* cubic perovskite strontium titanate, -0.8% strain applied along the [110] axis: GGA-PBE calculated E$_{gap}$ 1.82 eV [experimental value: unstrained SrTiO3 (Pm-3m): band gap = 3.2 eV (powder, photoelectrochemical photocurrent spectrum)]
* Li2 Nb1 O6 Ta1 in #146: r²SCAN calculated E$_{gap}$ 4.03 eV
* Ga1 N3 Sc1 Y1 in #15: r²SCAN calculated E$_{gap}$ 1.36 eV
* yttrium niobate (YNbO$_{4}$) in #65, external pressure of 5 GPa: GW (G₀W₀@PBE) calculated E$_{gap}$ 3.57 eV [experimental value: YNbO4 (C2/c) at ambient pressure: band gap = 4.1 eV (powder, absorption edge and luminescence excitation)]
* c-boron phosphide, (001) biaxial strain, ε = +0.8%: PBE0@PBE calculated E$_{gap}$ 2.46 eV [experimental value: unstrained BP (F-43m): band gap = 2.0 eV (300 K)]
* Mo1 S4 W1 in #164: PBE+D3(BJ) calculated E$_{gap}$ 0.78 eV [experimental value: Mo1 S4 W1 (alloy, P63/mmc): band gap = 1.4 eV (photoluminescence at ambient conditions)]
* CuInP2Se6 in P-31c, +0.75% biaxial strain in the (0001) plane: PBE+D3(BJ) (remark: doubtful: the gap is so narrow that the bands may be crossed or inverted) calculated E$_{gap}$ 0.12 eV
* B5 P6 Sc1 in #38: GGA-PBE calculated E$_{gap}$ 0.00 eV
* Br6 K2 Sc1 Tl1 in #225, external pressure of 8 GPa: GGA-PBE calculated E$_{gap}$ 1.70 eV
* Fe3Co2Ni in P2/m, +2% biaxial strain in the (100) plane: GGA-PBE calculated E$_{gap}$ 0.00 eV
* zinc silicon nitride (ZnSiN$_{2}$) in #156, external pressure of 5 GPa: GW (G₀W₀@PBE) calculated E$_{gap}$ 2.21 eV
* Fe5 Ni4 Pt3 in #6, (001) biaxial strain, ε = +1.2%: GGA-PBEsol calculated E$_{gap}$ 0.00 eV
* γ-Si3N4 in Fd-3m: r²SCAN calculated E$_{gap}$ 4.01 eV [experimental value: band gap = 4.8 eV (c (cubic))]
* Al1 Ga4 N5 in #119, (100) biaxial strain, ε = -0.75%: GGA-PBE calculated E$_{gap}$ 1.97 eV [experimental value: Al0.2Ga0.8N (alloy, P63mc): band gap = 3.81 eV (film, photoluminescence peak)]
* lead zirconate (PbZrO$_{3}$) in #221, constrained to the PbTiO$_{3}$ lattice: HSEsol calculated E$_{gap}$ 3.35 eV
* Nb1 Ta1 W2 in #12, C2/m chemical order, 67% hetero-pairs: LDA calculated E$_{gap}$ 0.00 eV
* MgHg2PAs in P3m1: GGA-PBEsol calculated E$_{gap}$ 0.00 eV
* Mg2CuGe in F-43m: PBE+D3 calculated E$_{gap}$ 0.00 eV
* 8H-zinc sulfide, external pressure of 6 GPa: GGA-PBEsol calculated E$_{gap}$ 2.40 eV [experimental value: ZnS (8H, P63mc) at ambient pressure: band gap = 3.83 eV]
* N6 Nb5 Ta1 in #174: GGA-PBE calculated E$_{gap}$ 0.00 eV
* Al6 Co2 Rh1 in #123, external pressure of 4 GPa: PW91 calculated E$_{gap}$ 0.00 eV
* Ag1 Se1 Te2 in #139, -4.5% strain applied along the [001] axis: WC calculated E$_{gap}$ 0.00 eV
* Ge1 O4 Si1 in #109, +2.25% strain applied along the [001] axis: GGA-PBE calculated E$_{gap}$ 2.80 eV
* Ga2Al5BN8 in P3m1: HSE06@PBE calculated E$_{gap}$ 4.30 eV